Calculated properties

TaMoRuPt [Pmmm, #47]; WC; enthalpy of formation -0.4 eV per atom
Ga5P2As2Sb [R3m, #160]; HSE06 hybrid DFT; calculated smallest valence-to-conduction band gap at the same k-point 0.500 eV; hole eff. mass (directional harmonic avg.) 0.192 m_e
InAlP2 [P-4m2, #115], +1.5% biaxial strain in the (100) plane; PET-MAD-S 1.6 (machine-learned potential); strain energy 4.566 meV atom⁻¹; avg. in-plane stress (+ = tension) 2.114 GPa
Sc4HfZrN4 [C2/m, #12]; DFT (PBEsol); bulk modulus B_0 166 GPa
Ga6ScAlO12 [R-3]; BEEF-vdW; elastic modulus C33 259.5 GPa; elastic modulus C44 89.17 GPa; max. Γ phonon freq. (computed cell) 696.7 1/cm; polycrystalline Poisson's ratio ν (Hill average) 0.339; polycrystalline longitudinal sound velocity 7.071 km s⁻¹; polycrystalline transverse sound velocity 3.492 km s⁻¹
Sr2CuGe [R3m, #160]; DFT (PBEsol); electronic DOS in a window of about ±0.2 eV centered on the Fermi energy 0.823 states/eV per atom; average Fermi velocity 2.646 10⁵ m/s; modulus of rigidity (Hill average) 11.56 GPa; VRH-averaged elastic modulus E 29.80 GPa; elastic modulus C11 62.93 GPa; elastic modulus C12 12.05 GPa
Sr2Au3Ga [Pmm2]; OFR2; electronic DOS in a window of about ±0.2 eV centered on the Fermi energy 0.583 states/eV per atom
SrCaO2 [R-3m, #166]; revTPSS; calculated energy band gap 3.4 eV
PtIn2 [Fm-3m], +2.25% uniaxial strain along [110]; rVV10; volume per atom 24 A^3/atom [expt.: unstrained PtIn2 (Fm-3m): volume = 21.48 Å³/atom (diffraction)]
In2SnI4 [C2/m, #12], at 2 GPa; HSE06 hybrid DFT; calculated smallest valence-to-conduction band gap at the same k-point 0.840 eV
FeAuNi [I4mm, #107]; r2SCAN meta-GGA; polycrystalline longitudinal sound velocity 4.301 km s⁻¹; polycrystalline transverse sound velocity 1.929 km s⁻¹; Debye temperature from elastic constants 272.1 K
CaCdSn [P63mc, #186]; HSE06 hybrid DFT (remark: without LO-TO splitting); top zone-centre optical mode 203 1/cm
RuAsSe [P21/c, #14]; HSE06 hybrid DFT; calculated smallest valence-to-conduction band gap at the same k-point 1.599 eV
LuCr2Si2 [I4/mmm, #139]; HSEsol; electronic DOS in a window of about ±0.2 eV centered on the Fermi energy 0.267 states/eV per atom; maximum spin magnetic moment on a single atom 3.352 Bohr magnetons
Ga2Al3Sb5 [I-4m2, #119]; DFT (PBEsol); volume per atom 29 A^3/atom
HgTl2PbCl4 [C2/m, #12]; SOGGA; average electron effective mass 0.34 m_e
Y4Se3SCl4 [Fmm2]; HSE06+D3(BJ); calculated smallest valence-to-conduction band gap at the same k-point 3.337 eV
YTi2Ru3 [P4/mmm, #123]; DFT-LDA; enthalpy of formation -0.6 eV per atom
Sr4GeS5 [I4, #79], at 1 GPa; r2SCAN meta-GGA (remark: without LO-TO splitting); top zone-centre optical mode 274 1/cm
PbZrO3 [P21/m], at 16 GPa; r2SCAN meta-GGA; maximum distance from Zr to its first-shell neighbors 2.242 angstrom; ΔV/V -10.69 %
Ag2B2SeTe3 [C2], +3% biaxial strain in the (001) plane, other dimensions held; HSE06 hybrid DFT; calculated smallest valence-to-conduction band gap at the same k-point 1.826 eV
Al2NP [R3m, #160], -2.4% biaxial strain in the (0001) plane; vdW-DF-C09; strain energy 10.61 meV atom⁻¹; avg. in-plane stress (+ = tension) -4.994 GPa
Pb2ZrHfO6 [R3m]; r2SCAN meta-GGA; average electron effective mass 0.37 m_e
TiRhCuSi2 [I-4m2, #119], on the lattice of ZrRhCuSi2; HSE12; electronic DOS in a window of about ±0.2 eV centered on the Fermi energy 0.351 states/eV per atom
CaY2SnO6 [R3, #146], +1.5% biaxial strain in the (10-10) plane; HSE06 hybrid DFT; lowest zone-centre optic mode frequency (negative when imaginary) 145.7 1/cm
CsBe4P3 [P4/mmm], +2% uniaxial strain along [100]; r2SCAN meta-GGA; lowest zone-centre optic mode frequency (negative when imaginary) 71.33 1/cm
MgHfF6 [R-3, #148], on the lattice of MgTiF6; HSE06 hybrid DFT; calculated energy band gap 10.1 eV
KLi3TiS4 [P-43m, #215]; HSE06 hybrid DFT; calculated smallest valence-to-conduction band gap at the same k-point 4.201 eV
CaMg2Ag2 [I4/mmm, #139]; vdW-DF2 (remark: without LO-TO splitting); top zone-centre optical mode 264 1/cm
MgLuNi2P2 [P-3m1, #164]; DFT-LDA; volume per atom 14 A^3/atom
MgLaScIn [F-43m, #216]; HSE06 hybrid DFT; calculated energy band gap 0.0 eV
Ti2HfMoC4 [P2/m, #10]; r2SCAN meta-GGA; average distance from the Hf site to its 6 nearest neighbors 2.245 angstrom